DFT results

We ran LDA on ZnSnO3 (R32) (remark: doubtful: it includes the strain energy of another functional's geometry) and found that its heat of formation is -1.69 eV per atom.
We ran PBE on Hf4Nb2CN5 (P-3m1) and found that its D(E) averaged from about 0.4 eV below to about 0.4 eV above EF is 0.242 states/eV per atom.
When La5YO9 (P3m1) (applied [0001]–[1-100] shear of +6.75%) is calculated with r²SCAN (remark: doubtful), the harmonic mean of the directional hole effective masses is 3.630 m_e.
We ran MACE-MPA-0 (machine-learned potential) on TiTaSiGe (Pmmm) ((010) in-plane biaxial strain of -1%) and found that its energy difference ΔE with respect to the unstrained lattice is 3.870 meV per atom and its average in-plane normal stress (+ tensile, − compressive) is -3.979 GPa.
We ran PET-MAD-S 1.6 (machine-learned potential) on zinc metagermanate (R-3) (at the lattice parameters of ZnSnO3) and found that its frequency of the lowest Γ-point optical mode (negative values denote imaginary frequencies) is 64.62 cm⁻¹.
We ran SCAN on GeBiSbSe4 (I-4m2) (remark: doubtful: it includes the strain energy of another functional's geometry) and found that its heat of formation is -0.15 eV per atom.
We ran PBEsol on TiWC2 (Pmm2) and found that its transverse elastic wave velocity in the polycrystal is 3.686 km/s and its Debye characteristic temperature from elastic data is 560.7 K.
When RbFeNb2O7 (Pmc21) is calculated with r²SCAN, the net magnetization is 0.00 Bohr magnetons per atom.
We ran PW91 on δ1-molybdenum mononitride and found that its volume is 10.2 Å^3/atom. Experimentally, MoN (P63mc) has a volume of 10.01 Å³/atom (diffraction).
We ran PBEsol on ZnAu2PbSn2 (R3m) and found that its volume is 23.7 Å^3/atom.
When CoAl7 (Pmmm) is calculated with PBEsol, the ρ_calc is 3.485 g/cm3, the mean distance to the closest neighbouring atom is 2.632 Å, the lattice parameter along the a axis is 2.809 Å, the lattice parameter b is 3.793 Å, the cell parameter along the c axis is 11.08 Å and the average distance from the Co site to its 12 nearest neighbors is 2.676 Å.
We ran PBEsol on wurtzite GaN (P63mc) (+1% biaxial strain in the (0001) plane) and found that its volume is 11.5 Å^3/atom. As measured, unstrained GaN (P63mc) has a volume of 11.52 Å³/atom (diffraction).